DFT results

HSE06 predicts that Na3SiTe3 [P2_1/c] has a computed least direct gap of 2.74 eV, a computed band gap with spin-orbit coupling of 2.65 eV and a computed least direct gap with spin-orbit coupling of 2.67 eV.
HSE06 predicts that SrGaNpO6 [P-31c] has a computed least direct gap of 2.97 eV, a computed band gap with spin-orbit coupling of 2.68 eV and a computed least direct gap with spin-orbit coupling of 2.68 eV.
HSE06 gives C4H8N2O6U [C2/c] a computed least direct gap of 3.17 eV, a computed band gap with spin-orbit coupling of 2.99 eV and a computed least direct gap with spin-orbit coupling of 2.99 eV.
r²SCAN gives Li3CmS3 [R-3] a computed least direct gap of 3.31 eV.
HSE06 gives HfS2 [Fd-3m] a computed least direct gap of 1.43 eV, a computed band gap with spin-orbit coupling of 1.37 eV and a computed least direct gap with spin-orbit coupling of 1.37 eV. In experiments on HfS2 (P-3m1), the band gap is 1.96 eV.
HSE06 predicts that Sr7Sn(BO3)6 [R-3] has a computed least direct gap of 5.76 eV, a computed band gap with spin-orbit coupling of 5.70 eV and a computed least direct gap with spin-orbit coupling of 5.76 eV.
GW (G₀W₀@r2SCAN) predicts that BaBiO2Cl [Cmcm] has a computed least direct gap of 5.04 eV, a quasiparticle weight at valence top of 0.78, a quasiparticle weight at conduction bottom of 0.84, a computed band gap with spin-orbit coupling of 4.71 eV and a computed least direct gap with spin-orbit coupling of 4.74 eV. In experiments on it, the band gap is 3.71 eV (powder, UV-vis diffuse reflectance).
HSE06 gives Ga3O3N [Pm] a computed least direct gap of 2.59 eV and a computed band gap with spin-orbit coupling of 2.56 eV.
HSE06 predicts that Li2ThBr6 [P-31m] has a computed least direct gap of 5.44 eV, a computed band gap with spin-orbit coupling of 5.19 eV and a computed least direct gap with spin-orbit coupling of 5.35 eV.
HSE06 gives Mn3O2F4 [P2_1/c] a computed least direct gap of 0.70 eV.
HSE06 gives Rb2PdF4 [P4/mmm] a computed least direct gap of 3.86 eV and a computed band gap with spin-orbit coupling of 3.79 eV.
HSE06 gives Ag2SnGeS4 [Ama2] a computed least direct gap of 2.35 eV, a computed band gap with spin-orbit coupling of 2.33 eV and a computed least direct gap with spin-orbit coupling of 2.33 eV.
HSE06 gives C8H2O4Cl4 [P2_1/c] a computed least direct gap of 4.27 eV and a computed band gap with spin-orbit coupling of 4.14 eV.
HSE06 predicts that Sc2(CN2)3 [R-3c] has a computed least direct gap of 4.71 eV and a computed band gap with spin-orbit coupling of 4.67 eV.
HSE06 predicts that TlBi3F10 [Fm-3m] has a computed least direct gap of 5.83 eV, a computed band gap with spin-orbit coupling of 4.88 eV and a computed least direct gap with spin-orbit coupling of 4.90 eV.
HSE06 gives C13H17NO3S3 [P-1] a computed least direct gap of 3.60 eV and a computed band gap with spin-orbit coupling of 3.58 eV.
HSE06 gives CoNb2S4 [Pnnm] a computed least direct gap of 0.33 eV.
HSE06 gives Mg2(BO3)F [R-3c] a computed least direct gap of 6.51 eV and a computed band gap with spin-orbit coupling of 6.20 eV.
HSE06 gives C13H12O5 [P21] a computed least direct gap of 4.63 eV and a computed band gap with spin-orbit coupling of 4.63 eV.
HSE06 gives AgInGeS3 [Cmcm] a computed least direct gap of 1.76 eV and a computed band gap with spin-orbit coupling of 1.64 eV.
HSE06 gives SrB2H6 [R3m] a computed least direct gap of 5.63 eV and a computed band gap with spin-orbit coupling of 5.62 eV.
HSE06 gives Ag8SiTe6 [Pmn2_1] a computed least direct gap of 1.19 eV, a computed band gap with spin-orbit coupling of 1.01 eV and a computed least direct gap with spin-orbit coupling of 1.01 eV.
HSE06 predicts that C8H6N4 [P-1] has a computed least direct gap of 4.27 eV and a computed band gap with spin-orbit coupling of 4.21 eV.
HSE06 predicts that C7H16AgB11N4 [P-1] has a computed least direct gap of 6.03 eV and a computed band gap with spin-orbit coupling of 5.92 eV.
HSE06 predicts that Sr2UO2N2 [I4/mmm] has a computed least direct gap of 2.22 eV, a computed band gap with spin-orbit coupling of 1.90 eV and a computed least direct gap with spin-orbit coupling of 1.90 eV.
HSE06 gives K2AgNiBr6 [I4/m] a computed least direct gap of 0.52 eV.
HSE06 gives RbAuI2 [R-3m] a computed least direct gap of 4.65 eV, a computed band gap with spin-orbit coupling of 3.77 eV and a computed least direct gap with spin-orbit coupling of 4.29 eV.
HSE06 gives BiAl(BO3)2 [C2] a computed least direct gap of 6.03 eV, a computed band gap with spin-orbit coupling of 5.18 eV and a computed least direct gap with spin-orbit coupling of 5.37 eV.
HSE06 gives PrP3O9 [C2221] (remark: 4f levels left out) a computed least direct gap of 7.47 eV.
HSE06 predicts that NaGdPdO3 [C2/m] has a computed least direct gap of 2.66 eV.
HSE06 gives TlCu5V3O13 [P-1] a computed least direct gap of 3.00 eV and a computed band gap with spin-orbit coupling of 3.00 eV.
HSE06 gives YAgZnF6 [P-31c] a computed least direct gap of 4.60 eV and a computed band gap with spin-orbit coupling of 4.51 eV.